{"formula": "ordered Hf0.5Zr0.5As0.5P0.5", "sg": "P-6m2, No. 187", "xc": "RPA@r²SCAN", "formation energy [eV per atom]": -1.34}
{"formula": "Ti5Al11", "sg": "P4mm, No. 99", "case": "uniaxial strain ∥ [110]: +3.6%", "xc": "WC", "DOS within ~0.4 eV of EF [states/eV per atom]": 0.497}
{"formula": "ScB2C", "sg": "Pmma, No. 51", "xc": "DFT-HSE06", "calculated electronic band gap [eV]": 0.00}
{"formula": "KNaZnCdBiSb", "sg": "P3m1, No. 156", "xc": "PET-OMAD-S (machine-learned potential)", "remark": "without LO-TO splitting", "top zone-centre optical mode [cm^-1]": 164}
{"formula": "palmierite-type Ba3V2O8", "xc": "WC", "calculated electronic band gap [eV]": 3.71, "observed": "band gap 3.8 eV (powder, diffuse reflectance)"}
{"formula": "Mg3Au4Ga", "sg": "P4/mmm, No. 123", "xc": "DFT-PBEsol", "crystal density [g/cm³]": 11.26, "⟨dNN⟩ [angstrom]": 2.811, "length of lattice vector a [angstrom]": 3.288, "unit-cell parameter c [angstrom]": 12.69, "mean radius of the first coordination shell around the gold site [angstrom]": 2.931}
{"formula": "HgGaAlSe3Te", "sg": "P1", "xc": "SevenNet-l3i5 (machine-learned potential)", "lowest zone-center optical phonon frequency (negative if imaginary) [cm^-1]": 37.74}
{"formula": "TiRh3", "sg": "P63/mmc", "xc": "MACE-MPA-0 (machine-learned potential)", "formation energy [eV per atom]": -0.61}
{"formula": "Mn2SeTe", "sg": "Pmmn", "xc": "PBEsol+DMFT", "remark": "not the ground state", "largest persistent d-electron local moment in the paramagnet [μB]": 4.418, "largest instantaneous d-shell magnetic moment [μB]": 4.465}
{"formula": "Sc3In3SnSe8", "sg": "R-3m, No. 166", "case": "pressurized to 1 GPa", "xc": "DFT-r2SCAN", "DOS within ~0.4 eV of EF [states/eV per atom]": 0.173}
{"formula": "Mg4PdHg2", "sg": "R-3m, No. 166", "xc": "BEEF-vdW", "C33 [GPa]": 92.91, "C44 [GPa]": 15.11, "Poisson's ratio (Hill)": 0.318, "polycrystalline longitudinal sound velocity [km/s]": 3.326, "aggregate shear-wave velocity VS [km/s]": 1.719, "Debye temperature from elastic wave velocities [K]": 205.7}
{"formula": "ZrS2O6", "sg": "P-3m1, No. 164", "xc": "HSE06+BSE", "binding energy of the lowest zero-momentum exciton [eV]": 1.103, "EX (lowest bright state) [eV]": 4.214, "photon energy at which the absorption coefficient reaches 10 μm⁻¹ [eV]": 4.339, "reflectance at 589 nm [%]": 10.54, "index of refraction at 589 nm": 1.961}
{"formula": "NaHTe", "sg": "P4/nmm, No. 129", "xc": "DFT (LDA)", "remark": "without LO-TO splitting", "top zone-centre optical mode [cm^-1]": 1928}
{"formula": "CsHgSbCl6", "sg": "P312", "xc": "DFT-PBEsol", "formation energy [eV per atom]": -1.09}
{"formula": "Y2Co2O5", "sg": "P42/m, No. 84", "xc": "optB88-vdW", "magnetic moment [μ_B/atom]": 0.22}
{"formula": "MgZrTe2", "sg": "P63/mmc, No. 194", "case": "pressurized to 0.5 GPa", "xc": "DFT-r2SCAN", "V/N [Å³ per atom]": 25.1}
{"formula": "ordered LaPtSi0.5Ge1.5", "sg": "Amm2, No. 38", "case": "uniaxial strain ∥ [001]: +1.5%", "xc": "DFT-PBEsol", "DOS within ~0.2 eV of EF [states/eV per atom]": 0.363, "σ (uniaxial, tension positive) [GPa]": 1.591}
{"formula": "Sc2OIBr", "sg": "C2/m, No. 12", "xc": "HLE16", "remark": "doubtful: the gap is so narrow that the bands may be inverted", "hole effective mass mh* harmonically averaged over directions [m0]": 3.816}
{"formula": "AgCu2SbTe4", "sg": "I-42m, No. 121", "xc": "SevenNet-l3i5 (machine-learned potential)", "bulk modulus [GPa]": 43}
{"formula": "SrZrSbPO8", "sg": "Cm, No. 8", "xc": "DFT-PBEsol", "formation energy [eV per atom]": -2.46}
{"formula": "Cu2SiSe3", "sg": "Cm, No. 8", "case": "Imm2 ordering", "xc": "DFT-r2SCAN", "reflectance at 589 nm [%]": 29.18, "index of refraction at 589 nm": 3.275, "extinction coefficient at 589 nm": 0.470, "index of refraction at 193 nm": 2.403, "extinction coefficient at 193 nm": 1.614}
{"formula": "Ni3Si4", "sg": "C2/m", "case": "-1.2% biaxial strain in the (010) plane", "xc": "DFT-r2SCAN", "strain energy per atom [meV/atom]": 3.685, "average in-plane stress (tensile positive) [GPa]": -3.974}
{"formula": "Co2GaGe", "sg": "Fm-3m, No. 225", "case": "uniaxial [111] strain of +2.25%, laterally clamped", "xc": "DFT-PBEsol", "magnetic moment [μ_B/atom]": 0.30}
{"formula": "SrAl2ZrO6", "sg": "R32, No. 155", "xc": "QSGW", "calculated minimum direct band gap [eV]": 6.436}